First-principles data

crystal & space group & case & theory & remark & result & expt. \\
\hline
Li₂BiAsCl₁₂ & P-1 & - & DFT-PBE & doubtful & hole mass (harmonic mean over directions) 5.455 m_e & - \\
WZ indium monoarsenide & - & ε_biax = +2.4% in the (11-20) plane, all other strains zero & DFT (LDA) & without LO-TO splitting & highest zone-center phonon 204 cm-1 & InAs (P63mc): highest zone-centre phonon = 217.2 cm⁻¹ (nanostructure, 78 K, Raman scattering) \\
vacancy-ordered double perovskite Rb₂MoCl₆ & - & - & DFT-PBEsol & - & lowest optical phonon at the zone centre (negative if imaginary) 51.43 cm⁻¹ & - \\
Ba2PbTi3O9 & P-3m1 & - & LDA+U & doubtful & hole mass (harmonic mean over directions) 0.820 m_e & - \\